Simulation summary

vdW-DF-cx predicts that AlB2-type MgB2 [P6/mmm, No. 191] has a length of lattice vector a of 3.081 Å and a cell parameter along the c axis of 3.510 Å. Measurements on it find a = 3.085, c = 3.523 Å (polycrystal, XRD Rietveld refinement).
MS2 gives α-K2Hg3Sn2S8 a length of lattice vector a of 19.750 Å, a lattice parameter b of 10.038 Å and a cell parameter along the c axis of 8.580 Å. As measured, K2Hg3Sn2S8 (Aea2) has a = 19.563, b = 9.853, c = 8.467 Å (single crystal, single-crystal X-ray diffraction, on the paper's own axes).
B3LYP gives rock-salt YbS a length of lattice vector a of 5.784 Å. Measurements on YbS (Fm-3m) find a = 5.695 Å (polycrystal, 300 K, X-ray diffraction).
DFT-PBE gives wurtzite ZnS [P63mc] a length of lattice vector a of 3.850 Å and a cell parameter along the c axis of 6.310 Å. In experiments on it, a = 3.823, c = 6.261 Å (hexagonal, 299 K).
HSEsol gives monoclinic GaTe [C2/m, No. 12] a length of lattice vector a of 17.604 Å, a lattice parameter b of 4.059 Å, a cell parameter along the c axis of 10.525 Å and a unit cell parameter beta of 105.48 degrees. Experiment gives GaTe (C2/m) a = 17.404, b = 4.077, c = 10.456 Å (on the paper's own axes).
DFT-PBE gives cubic Rb2SnBr6 a length of lattice vector a of 11.002 Å. Experimentally, it has a = 10.678 Å (powder X-ray diffraction).
HSE06+D3 gives spinel Sn3N4 [Fd-3m] a length of lattice vector a of 8.930 Å. Measurements on Sn3N4 (Fd-3m) find a = 9.033 Å (powder X-ray diffraction).
r2SCANh gives Li2B4O7 [I41cd, No. 110] a length of lattice vector a of 9.424 Å and a cell parameter along the c axis of 10.448 Å. Experiment gives it a = 9.477 Å.
DFT-PBEsol gives Al2SiO4(OH)2 [Pnma] a length of lattice vector a of 8.980 Å, a lattice parameter b of 8.549 Å and a cell parameter along the c axis of 4.664 Å.
vdW-DF-cx predicts that chalcopyrite MgSiP2 [I-42d] has a length of lattice vector a of 5.750 Å and a cell parameter along the c axis of 10.104 Å. Experimentally, it has a = 5.721 Å (chalcopyrite, 298 K).
r2SCAN+D3 gives NaYbP2S6 [P-1] a length of lattice vector a of 6.830 Å, a lattice parameter b of 7.039 Å, a cell parameter along the c axis of 9.072 Å, an α of 87.47 degrees, a unit cell parameter beta of 87.66 degrees and an interaxial angle gamma of 88.47 degrees.
OFR2 predicts that Heusler Pd2HfAl [Fm-3m, No. 225] has a length of lattice vector a of 6.353 Å. In experiments on it, a = 6.376 Å (polycrystal, powder XRD).
PBE+U predicts that LaVI5O16 [P21/c, No. 14] has a length of lattice vector a of 7.632 Å, a lattice parameter b of 18.411 Å, a cell parameter along the c axis of 12.831 Å and a unit cell parameter beta of 124.17 degrees.
BEEF-vdW predicts that tellurantimony (Sb2Te3) has a length of lattice vector a of 4.365 Å and a cell parameter along the c axis of 32.765 Å. Measurements on it find a = 4.25 Å (hexagonal cell).
DFT-PBEsol gives barium gadolinium zinc oxide (BaGd2ZnO5) [Pnma, No. 62] a length of lattice vector a of 12.377 Å, a lattice parameter b of 5.724 Å and a cell parameter along the c axis of 7.097 Å. As measured, it has a = 12.494, b = 5.774, c = 7.157 Å (powder X-ray Rietveld refinement, on the paper's own axes).
vdW-DF2 gives xenotime YPO4 [I41/amd] a length of lattice vector a of 7.013 Å and a cell parameter along the c axis of 6.165 Å. In experiments on YPO4 (I41/amd), a = 6.885, c = 5.982 Å.
DFT (LDA) gives barium strontium titanium oxide (Ba9SrTi10O30) [P4, No. 75] a length of lattice vector a of 8.764 Å and a cell parameter along the c axis of 7.923 Å.
r2SCAN+D4 predicts that zinc-blende InP [F-43m, No. 216] has a length of lattice vector a of 5.888 Å. Experimentally, it has a = 5.869 Å (cubic).
HSE06+D3 gives HfGeO4 [I41/a] a length of lattice vector a of 4.829 Å and a cell parameter along the c axis of 10.421 Å. Measurements on it find a = 4.85, c = 10.5 Å (scheelite).
PBE0 predicts that Sr(OH)2 [Pnma, No. 62] has a length of lattice vector a of 9.962 Å, a lattice parameter b of 3.929 Å and a cell parameter along the c axis of 6.049 Å.
LAK gives Cs2ZnGe3S8 [P21/c, No. 14] (remark: it relaxed far from the starting structure) a length of lattice vector a of 7.371 Å, a lattice parameter b of 17.236 Å, a cell parameter along the c axis of 15.566 Å and a unit cell parameter beta of 125.00 degrees.
optB88-vdW predicts that strontium tin selenide (Sr2SnSe5) [P21212, No. 18] has a length of lattice vector a of 12.205 Å, a lattice parameter b of 16.654 Å and a cell parameter along the c axis of 8.639 Å. In experiments on it, a = 12.057, b = 16.583, c = 8.639 Å (293 K, diffraction, on the paper's own axes).
PBE0 gives layered perovskite Sr2RuO4 [I4/mmm, No. 139] a length of lattice vector a of 3.874 Å and a cell parameter along the c axis of 12.701 Å. In the lab, Sr2RuO4 (I4/mmm) shows a = 3.87, c = 12.74 Å (K2NiF4 type).
rev-vdW-DF2 gives cubic spinel CdIn2O4 a length of lattice vector a of 9.251 Å. Experimentally, it has a = 9.167 Å (spinel).